Sr2ZrSnO6 (P4/mmm)
functional: HSE06@PBE
calculated minimum direct band gap: 4.489 eV

Mo2SSe3 (P-6m2), -1.5% biaxial strain parallel to (0001)
functional: PBE+D3(BJ)
cell volume per atom: 18.6 Å³/atom

zinc-blende InP
functional: r²SCAN
cell volume per atom: 25.7 Å³/atom
experiment: volume 25.41 Å³/atom (diffraction)

Ge2Sc2Te5 (P-3m1)
functional: rev-vdW-DF2
harmonic average of the effective mass of holes over crystal directions: 0.615 m₀